DFT results

We ran OFR2 on Ba3CaRu2O9 [P-3m1] and found that its electronic density of states near the Fermi level (within about 0.4 eV) is 0.617 states/eV per atom. When Pt5In2 [Cccm] is calculated with DFT (r2SCAN), the electronic density of states near the Fermi level (within about 0.4 eV) is 0.474 states/eV per atom. When the Al_{Ni} defect in TaNi4Cu [F-43m] (substitution level 1/16) is calculated with hybrid DFT (HSE06) (remark: doubtful: it includes the strain energy of another functional's geometry), the substitution energy is -1.06 eV. When the Mg_{Co} defect in TiCoSi [P-62m] (substitution level 1/9) is calculated with DFT (LDA) (remark: doubtful: it includes the strain energy of another functional's geometry), the substitution energy is 1.96 eV. When the Zr_{Hf} defect (6-fold site) in Ti2Ni-type Hf2Rh (substitution level 1/16) is calculated with optB88-vdW, the electronic density of states near the Fermi level (within about 0.4 eV) is 0.917 states/eV per atom. We ran hybrid DFT (HSE06) on S substituting for P in Pd5ZnP [P4/mmm] (1 in 4) and found that its electronic density of states near the Fermi level (within about 0.4 eV) is 0.218 states/eV per atom. When wurtzite CdTe (10-10) (11.9 Å thin film) is calculated with PBE0@PBE, the calculated energy band gap is 2.59 eV. When CdTe (P63mc) is measured, the band gap is 1.47 eV (film, UV-Vis absorption). We ran DFT-PBEsol on Mn2VS4 (110) [C2/m] (9.2 Å thin film) (remark: doubtful) and found that its work function φ is 5.01 eV. When Sn2Zr3Se8 [C2/m] is calculated with hybrid DFT (HSE06), the calculated largest energy gap near the Fermi level is 1.146 eV and the calculated energy of the lowest unoccupied state relative to the highest occupied state is 1.146 eV. We ran DFT-PBEsol on a vanadium dopant on a tantalum site (14-fold site) in Ta6MnAl6 [R-3m] (substitution level 1/24) (remark: not the ground state) and found that its substitution energy is 0.07 eV. We ran MACE-MPA-0 (machine-learned potential) on Rh3Cu2Ag2 [Cmcm] and found that its transverse elastic wave velocity in the polycrystal is 2.215 km/s and its Debye temperature derived from elastic moduli is 301.2 K. We ran r2SCAN+rVV10 on the (110) surface of Ti2RuNiSb2 [I-42d] (10.6 Å film) and found that its electron affinity is 4.14 eV.